SnZrSe4, sheet | DFT (r2SCAN) | vacuum work function 5.98 eV
rhombohedral Fe2BiTiO6 [R3], -1.5% uniaxial strain along [0001] | DFT-PBEsol (remark: not the ground state) | electronic density of states near the Fermi level (within about 0.2 eV) 0.578 states/eV per atom | spin polarization near EF -98.37 % | maximum local spin moment 3.789 Bohr magnetons | ΔE vs. the undeformed cell 1.030 meV atom⁻¹ | applied uniaxial stress (σ > 0 for tension) -1.790 GPa
tetragonal AlGa4As5 [I-4m2], on the lattice of Ga4AlP5 | DFT-PBE (remark: doubtful) | ε(0) 12.8
rhombohedral NaKO8I2 [R-3m] | DFT-PBEsol (remark: without LO-TO splitting) | highest phonon wavenumber at q = 0 (without LO–TO splitting) 843 1/cm
rhombohedral Zr4HfC2N3 [R-3m], +2.4% uniaxial strain along [0001] | PET-OMat-S (machine-learned potential) | ΔE vs. the undeformed cell 7.436 meV atom⁻¹ | applied uniaxial stress (σ > 0 for tension) 8.005 GPa
orthorhombic TiZrHf2O8 [C222], +4.5% biaxial strain in the (001) plane | rev-vdW-DF2 (remark: doubtful) | hole effective mass (harmonic mean over directions) 1.879 m₀
VMoS4, sheet, -1% uniaxial strain in its plane, at right angles to a shortest lattice vector | DFT-PBEsol | electronic density of states near the Fermi level (within about 0.2 eV) 0.540 states/eV per atom | ΔE vs. the undeformed cell 1.129 meV atom⁻¹ | in-plane uniaxial stress (+ tensile, − compressive) -1.105 N/m
L10 FeNi [P4/mmm], +3% biaxial strain in the (100) plane, other dimensions held | SevenNet-l3i5 (machine-learned potential) | lowest zone-centre optic mode frequency (negative when imaginary) 139.9 1/cm
theta-Al2O3 [C2/m] | DFT-PBE | hole effective mass (harmonic mean over directions) 4.445 m₀
δ-MoN [P63mc] | DFT-PBEsol | electronic density of states near the Fermi level (within about 0.4 eV) 0.400 states/eV per atom | Hill-averaged shear modulus GH 233.7 GPa | aggregate Young's modulus Y (VRH) 578.4 GPa | elastic stiffness coefficient c11 581.3 GPa | elastic stiffness coefficient c12 209.2 GPa | elastic stiffness coefficient c13 242.4 GPa; vs experimental value: shear modulus = 190 GPa (ultrasonic sound velocities)
NdLaSe6, sheet | hybrid DFT (HSE06) (remark: doubtful: this k-mesh is coarse for a metal) | vacuum work function 5.46 eV
trigonal PtRb2C2 [P-3m1] | DFT (r2SCAN) (remark: doubtful) | hole effective mass (harmonic mean over directions) 0.410 m₀
tetragonal IrNa4O4 [I4/m], at 5 GPa | DFT-PBEsol | lowest zone-centre optic mode frequency (negative when imaginary) 158.9 1/cm
Ga2MnS4, sheet, +0.75% biaxial strain in its plane | PBE+rVV10L | electronic density of states near the Fermi level (within about 0.2 eV) 0.276 states/eV per atom | spin polarization near EF 17.91 % | maximum local spin moment 3.972 Bohr magnetons
hexagonal Ga3ScC3 [P63/mmc] | PET-OMat-S (machine-learned potential) | volume 12.3 Å^3/atom
Sb4S3SeTe2, sheet, +2.4% uniaxial strain in its plane, at right angles to a shortest lattice vector, other dimensions held | HSE06@PBE | calculated lowest direct band-gap energy E_dir 1.450 eV